Calculated properties

Formula & Symmetry & Case & Theory & Result & expt. \\
\hline
NiP2 & Pnnm & - & OFR2 & V/N 14 A^3/atom & NiP2 (C2/c): volume 14.59 Å³/atom (diffraction) \\
ordered In$_{1.5}$Ga$_{0.5}$O$_3$ & Ia$\bar{3}$ & - & DFT (r2SCAN) & electronic contribution to the dielectric constant from r2SCAN 4.28 & - \\
NiHg$_2$ & I4/mmm & - & DFT (r2SCAN) & E$_f$ 0.2 eV/atom & - \\
Ni$_3$Cr$_4$O$_9$ & C2/c & - & DFT (r2SCAN) & ρ$_{calc}$ 5.70 g/cm^3; decomposition energy ΔE$_d$ (compound minus competing phases) 71 meV per atom; energy of cohesion 5.23 eV/atom & - \\
Ba$_3$AgWO$_6$F(011) slab & P2$_1$ & - & DFT (r2SCAN) & surface energy per unit area 0.6 J m⁻² & - \\
PbY$_8$Ta$_3$O$_{21}$(20$\bar{1}$) slab & C2 & - & DFT (r2SCAN) & surface energy per unit area 1.2 J m⁻² & - \\
Rb3LaIrO6 & R-3c & - & DFT (r2SCAN) & surface energy weighted by Wulff facet area fractions 0.43 J m⁻²; proportion of the equilibrium particle surface occupied by the dominant facet type 69 %; equilibrium morphology flatness 1; elongation of the equilibrium crystal shape 2.83; Wulff crystal sphericity 0.82; formation energy ΔE$_f$ for a 5 nm crystallite -1.775 eV/atom & - \\
Ge2AsS2 & C2/m & - & vdW-DF-cx & net spin moment 0.0 μ_B/atom & - \\
Sr3Cd2As2S2 & R-3m & - & r2SCAN+rVV10 & ρ$_{calc}$ 4.92 g/cm^3; decomposition energy ΔE$_d$ (compound minus competing phases) 11 meV per atom; energy of cohesion 3.84 eV/atom & - \\
CsTaN$_2$ & I$\bar{4}$2d & - & DFT (r2SCAN) & net spin moment 0.0 μ_B/atom & - \\
KNa$_3$Al$_4$Te$_6$(10$\bar{1}$) slab & C2/m & - & DFT (r2SCAN) & surface energy per unit area 0.3 J m⁻² & - \\
NiMnO2 & R-3m & element: Mn & PBEsol+U+V & average U value from linear response theory 6.07 eV; average intersite interaction V with the ligands from linear-response theory 0.59 eV; fraction of d character at the top of the valence band in PBEsol+U+V 28 % & - \\
Lu$_2$SnO(011) slab & Cmcm & - & DFT (r2SCAN) & electron work function 3.6 eV & - \\
K12BiNb3O16 & R3m & neutral O vacancy & DFT (r2SCAN) & ΔM$_{tot}$ per vacancy 0.00 μ_B & - \\
Ba$_4$SiTe$_2$(112) slab & I$\bar{4}$2d & - & DFT (r2SCAN) & surface energy per unit area 0.5 J m⁻² & - \\
ScFeCo(103) slab & Imma & - & DFT (r2SCAN) & surface energy per unit area 2.2 J m⁻² & - \\